In4O3 in P21/m by SevenNet-l3i5 (machine-learned potential) (remark: doubtful: it includes the strain energy of another functional's geometry) -> formation enthalpy -0.97 eV/atom
2H-VSe2 by TPSS (remark: doubtful: it includes the strain energy of another functional's geometry) -> formation enthalpy -0.72 eV/atom
CuSbF2Br2 in Pmn21 by PET-MAD-S 1.6+D3(BJ) (machine-learned potential) -> formation enthalpy -1.28 eV/atom
BaCa in Pm-3m by PBEsol -> formation enthalpy 0.03 eV/atom
TiNbO4 in I-4m2 by LAK (remark: doubtful: it includes the strain energy of another functional's geometry) -> formation enthalpy -3.00 eV/atom
Si4C3Ge in P3m1 by rev-vdW-DF2 -> formation enthalpy 0.03 eV/atom
TaTiCrC in P-3m1 by r2SCAN (remark: doubtful: it includes the strain energy of another functional's geometry) -> formation enthalpy -0.10 eV/atom
Bi2ScTiO6 in I4/m by r2SCAN (remark: doubtful: it includes the strain energy of another functional's geometry) -> formation enthalpy -2.32 eV/atom
α-quartz GeO2 in P3221 by r2SCAN (remark: doubtful: it includes the strain energy of another functional's geometry) -> formation enthalpy -1.75 eV/atom; vs measured: formation enthalpy -551 kJ/mol (hexagonal, 298 K)
Pb2ZrNbO6 in P4/mmm, started as P4/mmm by PBEsol -> formation enthalpy -2.30 eV/atom
TaSiC2 in P3m1 by PET-OMat-S (machine-learned potential) -> formation enthalpy 0.00 eV/atom
CuTa in Pm-3m by revPBE -> formation enthalpy 0.20 eV/atom
HfSiO4 in C2/m by SevenNet-0 (machine-learned potential) -> formation enthalpy -3.05 eV/atom; vs measured: HfSiO4 (hafnon (zircon structure), I41/amd): formation enthalpy -2050.6 kJ/mol (298 K, drop solution calorimetry)
InAl2N3 in P3m1 by PET-OMAD-S (machine-learned potential) -> formation enthalpy -0.89 eV/atom
CdIn2SiO6 in P-6m2 by SevenNet-l3i5 (machine-learned potential) -> formation enthalpy -1.50 eV/atom
ZrNbGe2 in Immm by MACE-MPA-0 (machine-learned potential) -> formation enthalpy -0.43 eV/atom
Ti2Ni2AlP in R3m by PBE -> formation enthalpy -0.68 eV/atom
PdCo2 in P-6m2 by MACE-MPA-0 (machine-learned potential) -> formation enthalpy 0.08 eV/atom
YBiGa2O6 in R3 by PBE -> formation enthalpy -2.07 eV/atom
InGa3P2As2 in Amm2 by r2SCAN (remark: doubtful: it includes the strain energy of another functional's geometry) -> formation enthalpy -0.42 eV/atom
WRu in Fd-3m by MACE-MPA-0 (machine-learned potential) -> formation enthalpy 0.15 eV/atom
In2BP2As in P3m1 by MACE-MPA-0 (machine-learned potential) -> formation enthalpy 0.15 eV/atom
In2GaAlS6 in Cm by MACE-MPA-0 (machine-learned potential) -> formation enthalpy -0.66 eV/atom
ReB2-type RuB2 in P63/mmc by r2SCAN -> formation enthalpy -0.29 eV/atom
In4SbAs3 in P-43m by SevenNet-l3i5 (machine-learned potential) -> formation enthalpy -0.20 eV/atom
La2GaAlS6 in P4/mmm by PBEsol -> formation enthalpy -1.30 eV/atom
InGaSb2 in Cm by optB86b-vdW (remark: doubtful: it includes the strain energy of another functional's geometry) -> formation enthalpy 0.01 eV/atom
TaCoAl in Cmmm by PBEsol -> formation enthalpy -0.20 eV/atom
orthorhombic perovskite MgTiO3 in Pnma by r2SCAN -> formation enthalpy -3.21 eV/atom; vs measured: MgTiO3 (R-3): formation enthalpy -1570 kJ/mol (298 K, Kubaschewski's thermochemical tables)
NbTi3Ge4 in Pmmm by PBE -> formation enthalpy -0.42 eV/atom
ZrTaNbSi6 in P2 by r2SCAN -> formation enthalpy -0.49 eV/atom
14H-SiC in P3m1 by PBEsol -> formation enthalpy -0.27 eV/atom; vs measured: SiC (cubic, beta, F-43m): formation enthalpy -65.3 kJ/mol (298.15 K)